GaAl2Sb3 (P3m1) | PET-OMAD-S (machine-learned potential) | cell volume per atom: 28.9 Å³/atom
alpha-Sn (Fd-3m), at 6 GPa | DFT (PBEsol) | cell volume per atom: 31.3 Å³/atom; vs experiment: Sn (Fd-3m) at ambient pressure: volume 34.19 Å³/atom (diffraction)
W2AlN (P6_3/mmc) | PET-OMAD-S (machine-learned potential) | cell volume per atom: 12.6 Å³/atom
RhAl (P63/mmc) | DFT (r2SCAN) | cell volume per atom: 13.9 Å³/atom
rock-salt zinc sulphide | DFT (PBEsol) | cell volume per atom: 15.8 Å³/atom; vs experiment: ZnS (16-layer polytype, P63mc): volume 19.78 Å³/atom (diffraction)
Heusler LiIrGa2, at 6 GPa | DFT-LDA | cell volume per atom: 12.7 Å³/atom; vs experiment: LiIrGa2 (Fm-3m) at ambient pressure: volume 13.53 Å³/atom (diffraction)
rutile platinum dioxide | DFT (PBE) | cell volume per atom: 11.4 Å³/atom
AlBAs2 (P-4m2) | optB88-vdW | cell volume per atom: 18.7 Å³/atom
zinc-blende gallium phosphide, -1.6% biaxial strain in the (001) plane | DFT (r2SCAN) | cell volume per atom: 19.9 Å³/atom; vs experiment: unstrained GaP (F-43m): volume 20.24 Å³/atom (diffraction)
AlB2-type ScB2 (P6/mmm) | revPBE | cell volume per atom: 10.2 Å³/atom; vs experiment: volume 10.08 Å³/atom (diffraction)
Cs2PdC2 (P-3m1) | PET-OMat-S (machine-learned potential) | cell volume per atom: 30.4 Å³/atom; vs experiment: volume 29.02 Å³/atom (diffraction)
YGa2 (P6/mmm), +3.6% biaxial strain in the (0001) plane | DFT (PBEsol) | cell volume per atom: 20.0 Å³/atom; vs experiment: unstrained YGa2 (P6/mmm): volume 21.05 Å³/atom (diffraction)
2H-SiC (P63mc), +0.5% biaxial strain in the (10-10) plane | Tersoff (force field) | cell volume per atom: 10.2 Å³/atom; vs experiment: unstrained SiC (P63mc): volume 10.34 Å³/atom (diffraction)
B3 beryllium selenide, +2.4% uniaxial strain along [110] | DFT (PBE) | cell volume per atom: 17.6 Å³/atom
Sr2CaN2 (I4/mmm) | PW91 | cell volume per atom: 22.5 Å³/atom
diamond-cubic Ge (Fd-3m), at 1 GPa | MACE-MPA-0 (machine-learned potential) | cell volume per atom: 23.1 Å³/atom; vs experiment: Ge (Fd-3m) at ambient pressure: volume 22.63 Å³/atom (diffraction)
Nb3Ag (Pm-3m) | WC | cell volume per atom: 17.5 Å³/atom
CdZnS2 (P-4m2), at 0.5 GPa | DFT (PBEsol) | cell volume per atom: 21.7 Å³/atom
LiMg (Cmme), 2 + 2 superlattice | DFT (r2SCAN) | cell volume per atom: 20.7 Å³/atom
Ti2CGe MAX phase | DFT (PBEsol) | cell volume per atom: 13.0 Å³/atom
MgAgBi (F-43m) | PET-OMAD-S (machine-learned potential) | cell volume per atom: 24.3 Å³/atom
ZrNbCN (I41md) | DFT (PBEsol) | cell volume per atom: 11.5 Å³/atom
MgZnTe2 (P-4m2), -1.5% biaxial strain in the (001) plane | DFT (PBE) | cell volume per atom: 31.4 Å³/atom
galena (lead(II) sulfide) (Fm-3m), started as rocksalt | DFT (PBEsol) | cell volume per atom: 25.7 Å³/atom; vs experiment: volume 25.86 Å³/atom (120 K, diffraction)
NbV (Pm-3m) | PET-OMAD-S (machine-learned potential) | cell volume per atom: 15.3 Å³/atom
cubic lithium antimonide, +0.8% biaxial strain in the (001) plane | MS2 | cell volume per atom: 17.3 Å³/atom; vs experiment: unstrained Li3Sb (Fm-3m): volume 17.75 Å³/atom (diffraction)
SiOs (Pm-3m) | PET-MAD-S 1.6 (machine-learned potential) | cell volume per atom: 12.6 Å³/atom; vs experiment: SiOs (P213): volume 13.22 Å³/atom (diffraction)
GaAlN2 (R-3m), +1% biaxial strain in the (11-20) plane | DFT (PBEsol) | cell volume per atom: 9.0 Å³/atom
hcp Ag (P63/mmc), +1% biaxial strain in the (0001) plane | EAM (force field) | cell volume per atom: 17.3 Å³/atom; vs experiment: unstrained Ag (P63/mmc): volume 17.81 Å³/atom (diffraction)
AgCuTi2 (P3m1) | EAM (force field) | cell volume per atom: 16.5 Å³/atom
L12 MgAg3 (Pm-3m) | WC | cell volume per atom: 17.3 Å³/atom; vs experiment: volume 17.34 Å³/atom (diffraction)
hcp scandium | DFT (r2SCAN) | cell volume per atom: 25.0 Å³/atom; vs experiment: volume 24.81 Å³/atom (diffraction)